Calculated properties

[MS-B86bl] HfNb9 (P4/mmm): calculated energy gap = 0.00 eV
[PBEsol] HfVCr2N2 (Amm2): magnetization M = 0.21 μB per atom
[r2SCAN+D3(BJ)] orthorhombic C5H3I2N (Fmm2), at a pressure of 1 GPa: average volume per atom = 14.9 Å³/atom [measured: C5H3I2N (Fmm2) at ambient pressure: volume = 16.30 Å³/atom (148 K, diffraction)]
[MS-PBEl] hexagonal Zr6IrSb2 (P-62m), -1.2% (0001) biaxial strain: calculated energy gap = 0.00 eV
[revPBE0] monoclinic Cs2Mg2KTlTe4 (Cm), [100], [010] shear strain component = +1.5%: calculated smallest direct gap = 3.365 eV
[HSE06] tetragonal MgZnSiAl2 (I4mm), ε_[110] = +3%, uniaxial: density of states N(E) averaged over approximately E_F ± 0.2 eV = 0.281 states/eV per atom
[MS1] tetragonal MgAg2SnS4 (I-42m) (remark: doubtful: it includes the strain energy of another functional's geometry): enthalpy of formation = -0.55 eV atom⁻¹
[LDA] trigonal SrAlGeH (P3m1): hole effective mass m_h* harmonically averaged over directions = 0.456 m0